tetragonal Fe3Cu [I4/mmm, no. 139] by r2SCAN => density of states within about 0.2 eV of the Fermi level 0.590 states/eV per atom, mean Fermi velocity 4.374 10⁵ m/s, spin polarisation near the Fermi level -54.76 %, largest spin moment on one atom 2.913 μB
rhombohedral CuGePS [R3m, no. 160] by PBEsol (remark: without LO-TO splitting) => highest zone-center phonon 397 cm-1
tetragonal Fe2CoMn2Ni [P4mm, no. 99], in the Fe2CoPt2Ni lattice by r2SCAN+rVV10 => magnetic moment 2.6 μB/atom
Ca2CdTe3 [P-3m1] by PET-MAD-S 1.6 (machine-learned potential) => bulk modulus 44 GPa
monoclinic cadmium orthogermanate [C2/m, no. 12], in the Cd2SnO4 lattice by HSE06 => calculated band gap 1.5 eV [observed: unstrained Cd2GeO4 (Pnma): band gap 3.15 eV (powder, photoelectrolysis spectra)]
monoclinic Te4AsP3Se2 [Cm, no. 8] by r2SCAN+D4+SOC => formation energy 0.1 eV/atom
cubic NaMgSb [F-43m, no. 216] by r2SCAN => formation energy -0.6 eV/atom
rhombohedral Ga2B2As3Sb [R3m, no. 160] by HSEsol => electron effective mass 0.17 m_e
tetragonal MoIrNiZn [I-4m2, no. 119] by SevenNet-l3i5 (machine-learned potential) => bulk modulus 202 GPa
tetragonal Sr2GaNbO6 [I4/m, no. 87] by r2SCAN => volume 12 Å³/atom
trigonal Pb4Bi [P-3m1, no. 164] by PET-OMat-S (machine-learned potential) (remark: without LO-TO splitting) => highest zone-center phonon 56 cm-1
MoGaO4 [Cmmm] by PBEsol => calculated band gap 0.0 eV
orthorhombic Ba2Au3Ga [Pmm2, no. 25] by PBEsol => lowest optical phonon at the zone centre (negative if imaginary) 48.62 cm⁻¹
orthorhombic Be2SiCN4 [I2_12_12_1, no. 24] by BLYP => mean electronic relative permittivity 4.495, long-wavelength refractive index (mean over directions) 2.120
YRu2GeAs [I4mm] by MACE-MPA-0 (machine-learned potential) (remark: without LO-TO splitting) => highest zone-center phonon 261 cm-1
ZrTe [P-6m2], -0.75% uniaxial strain along [11-20] by r2SCAN => mean transverse strain 0.211 %
rhombohedral ordered GaP0.5Sb0.5 [R3m, no. 160], -1.2% axial strain in the [0001] direction by r2SCAN => mean transverse strain 0.234 %
cubic aluminum tantalate [F-43m, no. 216] by HSE06 => calculated smallest direct gap 6.469 eV
orthorhombic MgScPt [Cmcm, no. 63] by r2SCAN+SOC => density of states within about 0.2 eV of the Fermi level 0.579 states/eV per atom
tetragonal HfRuVSi2 [I-4m2, no. 119] by r2SCAN (remark: doubtful) => bulk modulus 182 GPa
orthorhombic MgLaZn2In [F222, no. 22] by rev-vdW-DF2 => density of states within about 0.4 eV of the Fermi level 0.603 states/eV per atom
trigonal MgCdZnO3 [P-3m1, no. 164], ε = -3% along [0001], all other strain components zero by r2SCAN => lowest optical phonon at the zone centre (negative if imaginary) 67.30 cm⁻¹, mean electronic relative permittivity 4.364, long-wavelength refractive index (mean over directions) 2.089
tetragonal PdNiGaAl [P4mm, no. 99] by PBEsol+DMFT => largest lasting moment of a d shell in the paramagnet 0.046 μB, largest instantaneous moment of a d shell 0.940 μB, mass enhancement of the quasiparticles 1.092
monoclinic Li2PbI4 [C2/m, no. 12] by r2SCAN => hole mass (harmonic mean over directions) 0.795 m_e
B20 nickel monosilicide by WC => density of states within about 0.2 eV of the Fermi level 0.336 states/eV per atom
monoclinic ordered In0.75Ga0.25P0.75Sb0.25 [Cm, no. 8] by r2SCAN => volume 26 Å³/atom
CaY3 [P4/mmm] by r2SCAN => volume 35 Å³/atom
orthorhombic FeSeS [Pmn2_1, no. 31], shear strain of +0.75% between the [010] and [001] directions by HSE06 => calculated smallest direct gap 2.517 eV
trigonal Be3Zn3S4Te2 [P3m1, no. 156] by PET-OMat-S (machine-learned potential) (remark: without LO-TO splitting) => highest zone-center phonon 597 cm-1
hexagonal niobium diselenide [P6_3/mmc, no. 194] by r2SCAN+SOC => density of states within about 0.2 eV of the Fermi level 0.640 states/eV per atom
FeCu5Pt2 [I4/mmm] by MACE-MPA-0 (machine-learned potential) (remark: not the ground state; doubtful: the cell and its end members may not have kept one structure) => energy of mixing from Fe3Pt and Cu3Pt in the Pm-3m structure 44.35 meV/atom
monoclinic ordered Sn0.5Ge0.5Se2 [C2/m, no. 12], (100) biaxial strain, ε = +1.5% by N12-SX => calculated smallest direct gap 0.985 eV